{"formula": "ErCa3LiO5", "sg": "C2, No. 5", "xc": "HSE06 hybrid DFT", "remark": "4f levels left out", "computed smallest direct gap [eV]": 5.54}
{"formula": "Hf2O3S", "sg": "P21/c", "xc": "HSE06 hybrid DFT", "computed smallest direct gap [eV]": 3.11}
{"formula": "Nb2MgO4", "sg": "Cc, No. 9", "xc": "HSE06 hybrid DFT", "computed smallest direct gap [eV]": 2.35, "computed E_g (with SOC) [eV]": 2.16}
{"formula": "BaCu2TiS4", "sg": "P2221", "xc": "HSE06 hybrid DFT", "computed smallest direct gap [eV]": 2.46, "computed E_g (with SOC) [eV]": 2.20}
{"formula": "Al9Mg2LiSb8Te4", "sg": "I222, No. 23", "xc": "HSE06 hybrid DFT", "computed smallest direct gap [eV]": 1.85, "computed E_g (with SOC) [eV]": 1.65}
{"formula": "BaSrTa2O4N2", "sg": "Pmma", "xc": "HSE06 hybrid DFT", "computed smallest direct gap [eV]": 1.63, "computed E_g (with SOC) [eV]": 1.52, "observed": "BaSrTa2O4N2 (alloy, Pm-3m): band gap 1.95 eV (diffuse reflectance)"}
{"formula": "AlSiO3", "sg": "P-31m, No. 162", "xc": "HSE06 hybrid DFT", "computed smallest direct gap [eV]": 7.20}
{"formula": "Al2GaN3", "sg": "Cmc2_1, No. 36", "xc": "HSE06 hybrid DFT", "computed smallest direct gap [eV]": 4.82, "observed": "Al2GaN3 (alloy, P63mc): band gap 4.87 eV (film, optical transmittance and reflectance)"}
{"formula": "GaInCa2O5", "sg": "Ima2, No. 46", "xc": "HSE06 hybrid DFT", "computed smallest direct gap [eV]": 3.11}
{"formula": "HfTa2O11P2F2", "sg": "Pc, No. 7", "xc": "HSE06 hybrid DFT", "computed smallest direct gap [eV]": 5.20, "computed E_g (with SOC) [eV]": 5.13}
{"formula": "BiTaO4 (bismuth tantalate)", "sg": "Pnna, No. 52", "xc": "HSE06 hybrid DFT", "computed smallest direct gap [eV]": 4.47, "computed E_g (with SOC) [eV]": 4.16, "observed": "BiTaO4 (P-1): band gap 2.77 eV (powder, UV-visible diffuse reflectance); BiTaO4 (P-1): band gap 3.06 eV (powder, UV-vis diffuse reflectance)"}
{"formula": "gahnite (zinc aluminate)", "xc": "HSE06 hybrid DFT", "computed smallest direct gap [eV]": 6.05}
{"formula": "Ga2La3Se7", "sg": "P2_1, No. 4", "xc": "HSE06 hybrid DFT", "computed smallest direct gap [eV]": 2.19, "computed E_g (with SOC) [eV]": 2.16}
{"formula": "GaN (gallium nitride)", "sg": "R-3, No. 148", "xc": "HSE06 hybrid DFT", "computed smallest direct gap [eV]": 3.08, "computed E_g (with SOC) [eV]": 3.06, "crystallographic density D_x [g/cm^3]": 5.37, "energy above the convex hull of competing phases [meV atom⁻¹]": 205, "observed": "GaN (2H, P63mc): band gap 3.4 eV; GaN (P63mc): density 6.09 g/cm³ (298 K); GaN (adamantine): band gap 3.4 eV (300 K)"}
{"formula": "Ag2KSbS4", "sg": "I-42m, No. 121", "xc": "HSE06 hybrid DFT", "computed smallest direct gap [eV]": 2.07, "computed E_g (with SOC) [eV]": 1.27}
{"formula": "AgCaSF", "sg": "Pccm, No. 49", "xc": "HSE06 hybrid DFT", "computed smallest direct gap [eV]": 3.03, "computed E_g (with SOC) [eV]": 3.01}
{"formula": "Al2Si7C7N2", "sg": "P3m1, No. 156", "xc": "HSE06 hybrid DFT", "computed smallest direct gap [eV]": 2.47}
{"formula": "InNHCl", "sg": "Pmn2_1, No. 31", "xc": "HSE06+D3", "computed smallest direct gap [eV]": 3.25, "computed E_g (with SOC) [eV]": 3.13, "crystallographic density D_x [g/cm^3]": 4.76, "energy above the convex hull of competing phases [meV atom⁻¹]": 7}
{"formula": "Sn5Sb5O17F3", "sg": "P1, No. 1", "xc": "HSE06+D3", "computed smallest direct gap [eV]": 2.18, "computed E_g (with SOC) [eV]": 2.15, "crystallographic density D_x [g/cm^3]": 6.51, "energy above the convex hull of competing phases [meV atom⁻¹]": 74}
{"formula": "Pb3LiSiSe4Br3", "sg": "P3m1, No. 156", "xc": "HSE06 hybrid DFT", "computed smallest direct gap [eV]": 2.90, "crystallographic density D_x [g/cm^3]": 4.21, "energy above the convex hull of competing phases [meV atom⁻¹]": 69}
{"formula": "In2Mg3Cl8", "sg": "P6_3mc, No. 186", "xc": "HSE06 hybrid DFT", "computed smallest direct gap [eV]": 4.40, "crystallographic density D_x [g/cm^3]": 2.52, "energy above the convex hull of competing phases [meV atom⁻¹]": 21}
{"formula": "Mg2PdO4", "sg": "P4122", "xc": "r²SCAN+rVV10", "computed smallest direct gap [eV]": 2.00}
{"formula": "TiBiLiO4", "sg": "P2_1/c, No. 14", "xc": "HSE06 hybrid DFT", "computed smallest direct gap [eV]": 3.94}
{"formula": "beta′-arsenic tritelluride", "xc": "HSE06 hybrid DFT", "computed smallest direct gap [eV]": 0.72, "observed": "As2Te3 (C2/m): band gap 1.0 eV (298 K)"}
{"formula": "IrSnZnMgSbO8", "sg": "P2_1, No. 4", "xc": "HSE06 hybrid DFT", "computed smallest direct gap [eV]": 2.04, "crystallographic density D_x [g/cm^3]": 7.07, "energy above the convex hull of competing phases [meV atom⁻¹]": 61}
{"formula": "SrCaTeSe", "sg": "P4/nmm", "xc": "HSE06 hybrid DFT", "computed smallest direct gap [eV]": 2.43, "computed E_g (with SOC) [eV]": 2.15}
{"formula": "Sc2V6O9", "sg": "C2/m", "xc": "HSE06 hybrid DFT", "computed smallest direct gap [eV]": 2.57, "crystallographic density D_x [g/cm^3]": 5.00, "energy above the convex hull of competing phases [meV atom⁻¹]": 29}
{"formula": "Ta2Zn4O9", "sg": "Pbcn, No. 60", "xc": "HSE06 hybrid DFT", "computed smallest direct gap [eV]": 5.19}
{"formula": "Ta2CaO4", "sg": "Pmm2, No. 25", "xc": "r2SCAN meta-GGA", "computed smallest direct gap [eV]": 1.74}
{"formula": "Sn2CdHgLi4S8", "sg": "P1, No. 1", "xc": "HSE06 hybrid DFT", "computed smallest direct gap [eV]": 2.99, "computed E_g (with SOC) [eV]": 2.98}
{"formula": "K3BiSe3", "sg": "P213", "xc": "HSE06 hybrid DFT", "computed smallest direct gap [eV]": 2.88, "computed E_g (with SOC) [eV]": 2.46}
{"formula": "NbCrCoNiO6", "sg": "R-3, No. 148", "xc": "HSE06 hybrid DFT", "computed smallest direct gap [eV]": 3.60, "computed E_g (with SOC) [eV]": 3.51}